{"compound": "PdPtCl6", "space_group": "R-3", "method": "r2SCAN+rVV10+SOC", "atomic volume [Å³/atom]": 21.0}
{"compound": "BiTaSe4", "space_group": "I41/a, #88", "method": "r2SCAN+D3(BJ)-ATM", "atomic volume [Å³/atom]": 27.3}
{"compound": "ScBiSbInO6", "space_group": "R3, #146", "method": "r2SCAN", "atomic volume [Å³/atom]": 14.9}
{"compound": "NiAs-type AuSn", "system": "uniaxial strain ∥ [0001]: +1%", "method": "HSE12", "atomic volume [Å³/atom]": 23.0, "expt.": "unstrained AuSn (P63/mmc): volume = 22.35 Å³/atom (diffraction)"}
{"compound": "Cs2PbH4", "space_group": "I4/mmm", "method": "r2SCAN", "atomic volume [Å³/atom]": 24.3}
{"compound": "WHfS3Se", "space_group": "P3m1", "method": "rVV10", "atomic volume [Å³/atom]": 21.2}
{"compound": "Rb3GaP2O8", "space_group": "C2/m, #12", "method": "PBEsol", "atomic volume [Å³/atom]": 14.1}
{"compound": "SnC", "space_group": "P42/mnm, #136", "system": "uniaxial strain ∥ [001]: +0.5%", "method": "r2SCAN+D3(BJ)-ATM", "atomic volume [Å³/atom]": 16.8}
{"compound": "Zr4RuAlN2", "space_group": "P-6m2, #187", "method": "PBEsol", "atomic volume [Å³/atom]": 15.4}
{"compound": "Hf2TaMo3", "space_group": "Cmm2, #35", "method": "PET-OMAD-S (machine-learned potential)", "atomic volume [Å³/atom]": 17.3}
{"compound": "BaSrCa2Sb2O", "space_group": "I4mm, #107", "system": "(001) biaxial strain, ε = -1.2%", "method": "SevenNet-0 (machine-learned potential)", "atomic volume [Å³/atom]": 29.7}
{"compound": "TaNbSb2O10", "space_group": "Amm2", "method": "HSE06", "atomic volume [Å³/atom]": 16.8}
{"compound": "Hf2TiN3", "space_group": "I4/mmm, #139", "method": "HISS", "atomic volume [Å³/atom]": 10.9}
{"compound": "ordered W0.5Mo0.5", "space_group": "P21/m, #11", "method": "SevenNet-l3i5 (machine-learned potential)", "atomic volume [Å³/atom]": 16.1}
{"compound": "rutile MgF2", "method": "r2SCAN+D4", "atomic volume [Å³/atom]": 10.8, "expt.": "volume = 10.73 Å³/atom (diffraction)"}
{"compound": "clinopyroxene MgGeO3", "space_group": "C2/c", "method": "r2SCAN", "atomic volume [Å³/atom]": 10.9, "expt.": "volume = 10.88 Å³/atom (293 K, diffraction)"}
{"compound": "ordered ZrS0.5SeTe0.5", "space_group": "Cm, #8", "system": "uniaxial strain ∥ [010]: -1%", "method": "rVV10", "atomic volume [Å³/atom]": 27.0}
{"compound": "Zr4AgAl3", "space_group": "I4/mmm, #139", "method": "r2SCAN+D3(BJ)-ATM", "atomic volume [Å³/atom]": 19.1}
{"compound": "Rb2GaAlO4", "space_group": "I-4", "method": "WC", "atomic volume [Å³/atom]": 15.7}
{"compound": "Cu2ZnSnSe2Te2", "space_group": "Fmm2, #42", "method": "PET-OMAD-S (machine-learned potential)", "atomic volume [Å³/atom]": 25.3}
{"compound": "MgTiO3", "space_group": "Cmcm", "method": "r2SCAN+D3(BJ)", "atomic volume [Å³/atom]": 9.5, "expt.": "MgTiO3 (R-3): volume = 10.25 Å³/atom (diffraction)"}
{"compound": "Ca2SnP2", "space_group": "Cmc21, #36", "method": "PET-MAD-S 1.6 (machine-learned potential)", "atomic volume [Å³/atom]": 24.5}
{"compound": "TiPdPtAu", "space_group": "I-4m2", "method": "HSE06", "atomic volume [Å³/atom]": 15.4}
{"compound": "HfZrCo2Zn", "space_group": "Imm2", "system": "+2.25% uniaxial strain along [010]", "method": "OFR2", "atomic volume [Å³/atom]": 15.3}
{"compound": "BaSrBi2O2Te3", "space_group": "Cm", "method": "HSE12s", "atomic volume [Å³/atom]": 29.8}
{"compound": "MgSi", "space_group": "Cmcm, #63", "method": "HSE12s+SOC", "atomic volume [Å³/atom]": 18.6}
{"compound": "Ag3Au5", "space_group": "Amm2, #38", "method": "PBEsol", "atomic volume [Å³/atom]": 16.9}
{"compound": "ordered Sn0.25Ge0.625Si0.125", "space_group": "P3m1, #156", "system": "uniaxial strain ∥ [0001]: +1.5%", "method": "HISS", "atomic volume [Å³/atom]": 25.2}
{"compound": "SrYAl4", "space_group": "F-43m", "system": "-1% biaxial strain in the (110) plane", "method": "PBEsol", "atomic volume [Å³/atom]": 20.9}
{"compound": "BaAgSb", "space_group": "P63/mmc, #194", "method": "mBEEF", "atomic volume [Å³/atom]": 31.9, "expt.": "volume = 30.99 Å³/atom (diffraction)"}
{"compound": "BaZn2AlSn", "space_group": "I4mm", "method": "optPBE-vdW", "atomic volume [Å³/atom]": 25.0}
{"compound": "LiCa2NSe", "space_group": "P4/mmm, #123", "method": "LAK", "atomic volume [Å³/atom]": 18.8}